{"compound": "ordered Sr0.5Ca0.5S", "space_group": "P4/mmm", "method": "r2SCANh", "calculated band gap [eV]": 3.46}
{"compound": "H", "space_group": "P6_3/mmc", "method": "DFT-LDA", "calculated band gap [eV]": 5.95, "measured": "H2 (solid, P63/mmc): optical gap = 11.1 eV (solid hydrogen, absorption edge, approximate)"}
{"compound": "Al3GaN2As2", "space_group": "Cmm2", "method": "HSE06 hybrid DFT", "calculated band gap [eV]": 0.00}
{"compound": "Cd3MgSeTe3", "space_group": "R3m", "method": "GAM", "calculated band gap [eV]": 0.67}
{"compound": "SnB2Se4", "space_group": "I422", "method": "HSE06 hybrid DFT", "calculated band gap [eV]": 2.37}
{"compound": "defect chalcopyrite Ga2CdSe4", "space_group": "I-4", "system": "in the MnGa2Se4 lattice", "method": "DFT-LDA", "calculated band gap [eV]": 1.27, "measured": "unstrained Ga2CdSe4 (I-4): band gap = 2.43 eV"}
{"compound": "Sr2LiNa3O4", "space_group": "Cm", "system": "(100) biaxial strain, ε = +2%", "method": "HSE06 hybrid DFT", "calculated band gap [eV]": 4.36}
{"compound": "HfIrAu2", "space_group": "P4/mmm", "method": "DFT (PBEsol)", "calculated band gap [eV]": 0.00}